First-principles data

Compound; Space group; Case; observed; Method; Remark; Result
TaIO₅; Pm, No. 6; -; -; r²SCAN; -; V/N 15.1 Å^3/atom
LaRh2As; Cmcm; -; -; r2SCAN+rVV10; -; "density 9.07 g/cc; ΔE vs. competing phases -14 meV per atom; cohesive energy (E_coh) 5.73 eV/atom; density of states at the Fermi level 0.40 per eV per atom"
Sn₁₁RhInMg₅O₃₀; Cm, No. 8; -; -; HSE; -; "calculated band gap with SOC 2.04 eV; density 5.66 g/cc; ΔE vs. competing phases 63 meV per atom"
PbCu₂Ni₄V; I4̄m2, No. 119; -; -; r²SCAN; -; "surface energy weighted by Wulff facet area fractions 0.62 J/m²; area fraction of the dominant facet family in the Wulff shape 77 %; flatness of the equilibrium crystal shape 6.37; elongation of the equilibrium crystal shape 1; sphericity (Wulff construction) 0.56; formation energy of a 5 nm nanoparticle 0.060 eV/atom"
Ni16CrSi7O32; Cm; -; -; r2SCAN+U; -; "density 4.94 g/cc; ΔE vs. competing phases 11 meV per atom"
Zn2SeS; P-4m2; (110) surface; -; r2SCAN+rVV10; -; surface energy γ 0.80 J/m²
ZnY₆S₄; Cmcm, No. 63; -; -; r²SCAN; -; "elongation of the equilibrium crystal shape 1.14; flatness of the equilibrium crystal shape 1.07; area fraction of the dominant facet family in the Wulff shape 50 %; surface energy weighted by Wulff facet area fractions 0.95 J/m²; formation energy of a 5 nm nanoparticle -1.569 eV/atom; sphericity (Wulff construction) 0.88"
BaSb3; C2/m; -; -; r2SCAN+rVV10; -; magnetic moment per atom 0.00 μ_B/atom
silver bismuthate; R3̄, No. 148; -; volume = 14.81 Å³/atom (diffraction); HSE; -; V/N 15.1 Å^3/atom
WLuO₄Cl(010) slab; P1̄, No. 2; -; -; r²SCAN; perhaps lowered by a distortion; surface energy γ 0.50 J/m²
AlBeMnMo₂Nb₂Si; Ima2, No. 46; -; -; r²SCAN; -; formation energy per atom -0.32 eV/atom
SnBeAsP; Cc, No. 9; -; -; HSE; -; calculated energy band gap 1.39 eV